Calculated properties

Q: What does PBE give for NiFe (P2/m) ([100]–[010] shear strain: +1.5%)?
A: The net magnetization is 1.63 μ_B/atom.
Experimentally, unstrained NiFe (alloy, Fm-3m) has a saturation moment per atom of 1.64 μB (magnetic induction).